{"formula": "LiRuC2O6", "sg": "R-3, #148", "xc": "PBEsol", "magnetic moment per atom [μB per atom]": 0.1}
{"formula": "In4B2P3As3", "sg": "P3m1", "xc": "PBEsol", "elastic constant C44 [GPa]": 28.87, "Poisson's ratio (Voigt–Reuss–Hill average)": 0.316, "empirically predicted hardness HV [GPa]": 4.493, "polycrystalline longitudinal elastic wave velocity vl [km s⁻¹]": 4.677, "polycrystalline transverse sound velocity [km s⁻¹]": 2.425, "Debye temperature from elastic wave velocities [K]": 289.1}
{"formula": "Hf3Nb4N7", "sg": "C2/m, #12", "xc": "HSE06", "ΔHf [eV per atom]": -1.4}
{"formula": "Rb2AuNiF6", "sg": "Fm-3m", "xc": "r2SCAN", "ΔHf [eV per atom]": -2.2}
{"formula": "Hf2TaVCr8", "sg": "P-4m2, #115", "xc": "PBEsol", "elastic constant C33 [GPa]": 332.4, "elastic constant C44 [GPa]": 90.42, "Poisson's ratio (Voigt–Reuss–Hill average)": 0.335, "polycrystalline longitudinal elastic wave velocity vl [km s⁻¹]": 5.768, "polycrystalline transverse sound velocity [km s⁻¹]": 2.874, "Debye temperature from elastic wave velocities [K]": 402.6}
{"formula": "stannite Cu2HgSnSe4", "sg": "I-42m", "case": "+2% biaxial strain in the (001) plane", "xc": "PBEsol", "V/N [A^3/atom]": 25, "expt.": "unstrained Cu2HgSnSe4 (I-42m): volume = 24.25 Å³/atom (diffraction)"}
{"formula": "Mg2GeSiN4", "sg": "I-42m, #121", "xc": "LDA", "theoretical bandgap [eV]": 2.1}
{"formula": "IrAlO4", "sg": "Cmmm", "xc": "r2SCAN", "mass density [g/cm³]": 7.923, "mean distance to the closest neighbouring atom [Å]": 1.909}
{"formula": "bismuth disulfide", "sg": "C2/m, #12", "xc": "HSE06", "theoretical bandgap [eV]": 1.9, "expt.": "optical gap = 1.1 eV (at an unstated temperature, by UV-Vis-NIR spectroscopy)"}
{"formula": "L12 Ni3Sn", "sg": "Pm-3m, #221", "xc": "LDA", "remark": "doubtful: the average over energy may be far from the value at the Fermi level itself, and can even change the other way", "density of states N(E) averaged over approximately EF ± 0.2 eV [states/eV per atom]": 0.705}
{"formula": "Ta2Ag9Ni", "sg": "I4/mmm, #139", "case": "I4/mmm chemical order, 56% hetero-pairs", "xc": "HSE06", "theoretical bandgap [eV]": 0.0}
{"formula": "Sr3WSe6", "sg": "C2/m, #12", "xc": "HSE06", "theoretical minimum vertical band gap [eV]": 0.625}